Computed values

compound, symmetry, system, method, remark, result, lab value
KO₃Cl phase II, -, -, B3LYP, -, calculated lowest direct band-gap energy E_dir 7.056 eV, KO3Cl (P21/m): band gap = 8.0 eV (reflection and photoemission yield spectra)
alpha-boron suboxide, -, -, DFT-PBEsol, without LO-TO splitting, highest Γ-point phonon frequency 1149 1/cm, -
NaLiN2O6, R-3, -, DFT-PBEsol, -, birefringence Δn (n_e − n_o) -0.260, -
silicon (Si), -, P = 6 GPa, GW (G0W0 from PBE), -, calculated electronic band gap 0.97 eV, "Si (cubic, Fd-3m) at ambient pressure: band gap = 1.12 eV (298 K)"
alpha-calcium fluoride, -, +1% uniaxial strain parallel to [001], DFT-r2SCAN, -, V/N 13.4 A^3/atom, "unstrained CaF2 (Fm-3m): volume = 13.50 Å³/atom (100 K, diffraction)"
aluminum (Al), -, -, DFT-PBEsol, -, density ρ 2.775 g/cc; average nearest-neighbor distance ⟨d_NN⟩ 2.837 angstrom; a-axis lattice constant 4.012 angstrom; mean Al-site bond distance (CN = 12) 2.837 angstrom, "density = 2.7 g/cm³ (fcc), a = 4.05 Å (298 K, 99.996% purity)"
Li₂CuPb, F-43m, -, DFT-r2SCAN, -, V/N 16.4 A^3/atom, -
α-cesium chloride, -, P = 3 GPa, GW (G0W0 from PBE), -, calculated electronic band gap 7.54 eV, "CsCl (CsCl type, Pm-3m) at ambient pressure: band gap = 8.3 eV (mostly low-temperature values)"
B1 calcium sulfide, -, (111) in-plane biaxial strain of +1.6%, DFT (LDA), -, V/N 22.2 A^3/atom, unstrained CaS (Fm-3m): volume = 23.03 Å³/atom (diffraction)
anatase-type zirconia, I4₁/amd, -, DFT-PBEsol, -, elastic tensor component C44 17.76 GPa; highest Gamma-point phonon wavenumber of the calculated cell 779.9 1/cm; ν_VRH 0.403; longitudinal wave velocity of the polycrystalline aggregate 6.991 km s⁻¹; shear sound speed (polycrystalline) 2.815 km s⁻¹; θ_D from the mean sound velocity 391.8 K, "ZrO2 (phase not stated): Poisson's ratio = 0.31 (298 K), longitudinal speed of sound = 7020 m/s (ceramic, sample density 5.70 g/cm3), transverse speed of sound = 3660 m/s (ceramic, sample density 5.70 g/cm3)"
w-BN, P63mc, -, DFT-PBEsol, -, V/N 5.9 A^3/atom, BN (F-43m): volume = 5.91 Å³/atom (diffraction)
L12 TiRh₃, -, -, PET-OMAD-S (machine-learned potential), -, ΔH_f -0.65 eV/atom, -
ilmenite cadmium titanate, R-3, -, PET-OMAD-S (machine-learned potential), -, bulk modulus B 163 GPa, "CdTiO3 (perovskite, Pnma): bulk modulus = 212 GPa (isotropic aggregate)"
zinc germanium nitride (ZnGeN₂), R-3m, -, RPBE, -, effective mass of electrons 0.42 m_0, -
chalcopyrite cadmium tin arsenide, -, -, DFT-PBEsol, without LO-TO splitting, highest Γ-point phonon frequency 223 1/cm, -
CaZn₂P₂, P-3m1, -, DFT-PBEsol, -, "lowest optical phonon frequency at Γ (imaginary shown as negative) 92.61 1/cm; mean κ_lat (T = 300 K) 6.753 W/m-K; κ_ph(300 K) perpendicular to the c axis 7.653 W/m-K; c-axis lattice thermal conductivity at 300 K 4.952 W/m-K; κ_l,avg (300 K, no isotope scattering) 6.970 W/m-K", "thermal conductivity = 3.3 W/(m K) (295 K, experimental lattice thermal conductivity)"
InAlO3, R3m, -1.2% biaxial strain in the (0001) plane, DFT-PBEsol, -, a-axis lattice constant 3.204 angstrom; c-axis lattice parameter 18.11 angstrom; density ρ 5.875 g/cc; average nearest-neighbor distance ⟨d_NN⟩ 1.931 angstrom; shortest In–X distance (X in the first shell) 2.152 angstrom; distance from In to its farthest first-shell neighbor 2.168 angstrom, -
wulfenite (PbMoO4), I41/a, -, DFT-PBEsol, without LO-TO splitting, highest Γ-point phonon frequency 860 1/cm, "highest zone-centre phonon = 866 cm⁻¹ (powder, Raman)"
face-centered cubic hafnium, -, -, DFT-PBE, -, DOS near E_F (about ±0.4 eV) 1.467 states/eV per atom, -
pyrite-type PtSb2, Pa-3, -, PET-OMAD-S (machine-learned potential), -, V/N 22.5 A^3/atom, volume = 22.28 Å³/atom (diffraction)
AlTaC₂, R-3m, -, PET-MAD-S 1.6 (machine-learned potential), -, bulk modulus B 252 GPa, -
W₂Nb, P-3m1, -, MACE-MPA-0 (machine-learned potential), without LO-TO splitting, highest Γ-point phonon frequency 237 1/cm, -
merenskyite (palladium ditelluride), -, -1.5% uniaxial strain parallel to [11-20], DFT-PBEsol, -, DOS near E_F (about ±0.2 eV) 0.481 states/eV per atom; mean magnitude of the group velocity on the Fermi surface 6.716 10⁵ m/s; intraband plasma frequency ω_p (isotropic average) 5.801 eV; direction-averaged resistivity scaling figure of merit (ρ_0λ) 12.40 10⁻¹⁶ Ω m²; E(ε) − E(0) 1.329 meV atom⁻¹; uniaxial tensile stress (negative in compression) -1.177 GPa, "unstrained PdTe2 (P-3m1): plasma energy = 4.5 eV (in the basal plane, 10 K, infrared reflectivity)"
barium digermanide (BaGe₂), P-3m1, -, DFT-PBEsol, -, ΔH_f -0.58 eV/atom, -